Na4CoTeO6 (P2/c): calculated and measured properties

### Volume
| source | value | notes |
|---|---|---|
| r2SCAN+U | 11.58 Å³/atom | calculated |
| expt. | 11.65 Å³/atom | 293 K, diffraction |